DFT results

| crystal | symmetry | case | functional | remark | result | observed |
|---|---|---|---|---|---|---|
| ZrSnS4 | P2/m, no. 10 | - | PET-OMAD-S+D3(BJ) (machine-learned potential) | - | lowest zone-centre optic mode frequency (negative when imaginary) 55.25 cm^-1 | - |
| SnC | P6_3mc, no. 186 | - | AM05 | - | calculated energy gap 0.89 eV | - |
| 2H-PbI2 | P-3m1 | - | PBE+D3(BJ) | - | volume 41.8 Å³/atom | volume = 41.79 Å³/atom (diffraction) |
| ordered W0.5Mo0.5S2 | - | 2D sheet, both in-plane lattice constants changed by +4% | GFN1-xTB (tight binding) | without LO-TO splitting | highest optical phonon frequency at Γ 406 cm^-1 | - |
| Bi2RuAlO6 | R-3, no. 148 | - | PBEsol | - | mass density 9.293 g/cm^3; average nearest-neighbor distance 2.020 Å; a-axis length 5.590 Å; c lattice constant 12.72 Å; average distance from the Ru site to its 6 nearest neighbors 2.050 Å | - |
| L12 PtFe3 | - | - | PBE | - | volume 13.0 Å³/atom | volume = 12.97 Å³/atom (diffraction) |
| Y2Se3 | Pnma, no. 62 | biaxial ε∥ = +2%, (001) plane | rev-vdW-DF2 | - | volume 24.7 Å³/atom | - |
| NiAs-type CrSb | - | at 10 gigapascals | LDA | - | magnetic moment per atom 1.04 Bohr magnetons per atom | - |
| TiSTe | - | sheet, -1% biaxial strain in its plane | SevenNet-l3i5 (machine-learned potential) | - | strain energy 1.189 meV/atom; mean in-plane 2D stress (positive = tensile) -0.512 N/m | - |
| ZrTi3Si4 | Pm | +1.8% shear strain between [100] and [010] | optB88-vdW | - | electronic density of states near the Fermi level (within about 0.2 eV) 0.320 states/eV per atom | - |
| La3YO6 | R-3, no. 148 | biaxial ε∥ = -2%, (0001) plane | HSE06@PBE | - | calculated energy gap 5.54 eV | - |
| KY2CuS4 | Cmcm | -1% biaxial strain in the (001) plane | PBE | doubtful: the differences between the cells may be largely numerical noise or rounding | average electron effective mass 0.68 m_e | - |